Calculated properties

[PBEsol] TiMo5 [P-3m1]: volume = 15 Å³ per atom
[rev-vdW-DF2] AgF2 [Immm], +3% biaxial strain in the (010) plane: volume = 15 Å³ per atom; vs experiment: unstrained AgF2 (Pbca): volume 13.80 Å³/atom (diffraction)
[PET-OMat-S (machine-learned potential)] Cd5SSe4 [I4/m]: volume = 23 Å³ per atom
[MS-PBEl] SrCu3Al2 [P6/mmm]: volume = 17 Å³ per atom